Calculated properties

[DFT (PBEsol)] GaRu2V (space group P4/mmm): elastic Debye temperature = 459.7 K
[GAM] BeMg3S3Te (space group R3m): hole mass (harmonic mean over directions) = 0.777 m_e, shear modulus (Hill average) = 25.28 GPa, Young's modulus (Hill average) = 65.42 GPa, elastic constant C11 = 90.64 GPa, elastic constant C12 = 33.53 GPa
[DFT (PBEsol)] Zr2NiSb (space group Amm2): density of states within about 0.2 eV of the Fermi level = 1.008 states/eV per atom, mean Fermi velocity = 2.166 10⁵ m/s, shear modulus (Hill average) = 59.77 GPa, Young's modulus (Hill average) = 156.3 GPa, Poisson's ratio (Hill average) = 0.307, longitudinal speed of sound in a polycrystal = 5.238 km/s
[DFT (PBEsol)] Hf2Mo3Nb (space group R-3m): bulk modulus = 196 GPa
[hybrid DFT (HSE06)] MoInOCl4 (space group C2): net magnetic moment = 0.14 μB per atom
[hybrid DFT (HSE06)] BrLi10N3 (space group P-6m2), +1% (0001) biaxial strain: theoretical smallest direct gap = 2.820 eV, energy relative to the unstrained cell = 0.754 meV/atom, mean in-plane stress, positive in tension = 1.212 GPa
[DFT (PBEsol)] GaIn2SeTe2 (space group P-3m1), +3% (11-20) biaxial strain: electron-phonon coupling constant λ = 0.985, electrons' mean free path at 300 K = 3.781 nm
[DFT (r2SCAN)] Mo8Pd (space group I4/mmm), with the lattice vectors of Nb8Pd: lowest optical phonon at the zone centre (negative if imaginary) = 41.99 cm⁻¹
[DFT (PBEsol)] InTi3 (space group I4/mmm), ε_[001] = -1%, uniaxial: lowest optical phonon at the zone centre (negative if imaginary) = 139.4 cm⁻¹
[DFT (r2SCAN)] AlSr2Zn2 (space group Immm) (remark: without LO-TO splitting): highest zone-center phonon frequency = 276 cm⁻¹
[DFT (PBEsol)] K4SSe (space group R-3m): shear modulus (Hill average) = 9.35 GPa, Young's modulus (Hill average) = 24.16 GPa, elastic constant C11 = 31.25 GPa, elastic constant C12 = 13.00 GPa, elastic constant C13 = 13.69 GPa
[DFT (PBEsol)] I2LiO6Rb (space group Pm): volume = 18.5 Å³ per atom
[DFT (PBEsol)] InMnP (space group P4/nmm), with the lattice vectors of MgMnP (remark: without LO-TO splitting): highest zone-center phonon frequency = 425 cm⁻¹
[DFT (r2SCAN)] ScFe (space group Pm-3m): net magnetic moment = 0.74 μB per atom
[PET-MAD-S 1.6 (machine-learned potential)] InGaTeS5 (space group P1): volume = 27.6 Å³ per atom
[DFT (r2SCAN)] B2Bi7Ga2In3 (space group R3m): volume = 31.6 Å³ per atom
[DFT (PBEsol)] O12Pb3Sr4Zr (space group P-1), +0.8% (010) biaxial strain: energy relative to the unstrained cell = 1.215 meV/atom, mean in-plane stress, positive in tension = 1.674 GPa
[PET-OMAD-S (machine-learned potential)] MgRu4Zr (space group F-43m), +3% (001) biaxial strain (remark: without LO-TO splitting): highest zone-center phonon frequency = 293 cm⁻¹
[DFT (PBEsol)] Al2InRe (space group I4/mmm): density of states within about 0.2 eV of the Fermi level = 0.467 states/eV per atom, mean Fermi velocity = 3.725 10⁵ m/s, shear modulus (Hill average) = 58.11 GPa, Young's modulus (Hill average) = 154.2 GPa, elastic constant C11 = 201.5 GPa, elastic constant C12 = 159.6 GPa
[EAM (force field)] Au2CuPt3 (space group P-3m1), ε_[1-100] = -1.5%, uniaxial (remark: without LO-TO splitting): highest zone-center phonon frequency = 229 cm⁻¹
[GW (G₀W₀@r²SCAN)] Al4CS2O2 (space group Cmc21): theoretical band gap = 3.39 eV
[SCAN] CdPb3Te4 (space group Pmm2): formation energy = -0.37 eV per atom
[DFT (PBEsol)] FeGePtRh (space group F-43m): density of states within about 0.2 eV of the Fermi level = 1.315 states/eV per atom, mean Fermi velocity = 2.428 10⁵ m/s, spin polarisation near the Fermi level = -48.16 %, largest spin moment on one atom = 2.945 μB
[DFT (PBEsol)] AsBiLa3Sb (space group C2/c), at 1 GPa: density of states within about 0.4 eV of the Fermi level = 0.222 states/eV per atom
[Stillinger-Weber (force field)] zinc-blende ZnSe (space group F-43m), +4.5% uniaxial strain along [110]: volume = 23.2 Å³ per atom [observed: unstrained ZnSe (F-43m): volume 22.55 Å³/atom (diffraction)]
[hybrid DFT (HSE06)] Hf3Mo2N6Zr (space group P-6m2): density of states within about 0.4 eV of the Fermi level = 0.393 states/eV per atom
[DFT (PBEsol)] MnGaAl2 (space group I4/mmm): volume = 13.7 Å³ per atom
[DFT (PBEsol)] Cd3MgSTe3 (space group Cm): bulk modulus = 44 GPa
[PET-OMAD-S (machine-learned potential)] B3CLu2 (space group Imm2) (remark: without LO-TO splitting): highest zone-center phonon frequency = 869 cm⁻¹
[PET-OMat-S (machine-learned potential)] HfSnTi (space group I4mm): lowest optical phonon at the zone centre (negative if imaginary) = 139.5 cm⁻¹
[MS0] AlAs3BIn (space group P3m1): volume = 21.6 Å³ per atom
[rVV10] Hg2SSe3Te2 (space group Cm), +1.5% (001) biaxial strain: volume = 28.7 Å³ per atom